formula; symmetry; case; functional; remark; result; expt.
BaCu₃O₄; Cmmm, orthorhombic; (001)-oriented surface; RPBE; on (001), next to Cu and O; final-state energy EFS for H₂ dissociation (adjacent fragments, RPBE) 0.37 eV; -
CaLa₈Sc₇O₂₄; P1̄, triclinic; (11̄0)-oriented surface; PBEsol; -; γ_surf 1.06 J/m2; -
Co3Ga; P63/mmc; (10-10) surface; r2SCAN; -; γ_surf 1.43 J/m2; -
spinel cadmium indate; -; -; HSE06; -; computed direct band gap 2.65 eV; -
Zr₃N₄ (zirconium(IV) nitride); Pnma, orthorhombic; -; evGW0; -; computed band gap 1.99 eV; band gap 1.8 eV (optical absorption)
eitelite Na₂Mg(CO₃)₂; -; -; G0W0 from r2SCAN; -; "computed G0W0+SOC direct band gap 8.94 eV; computed difference between the direct and fundamental band gaps (G0W0+SOC) 0.11 eV"; -
KMgBO3; P213; -; r2SCAN; -; "elastic shear modulus 26 GPa; Young's modulus (Y) 69 GPa"; -
Heusler LiAg₂In; -; -; r2SCAN; -; bulk modulus 70 GPa; -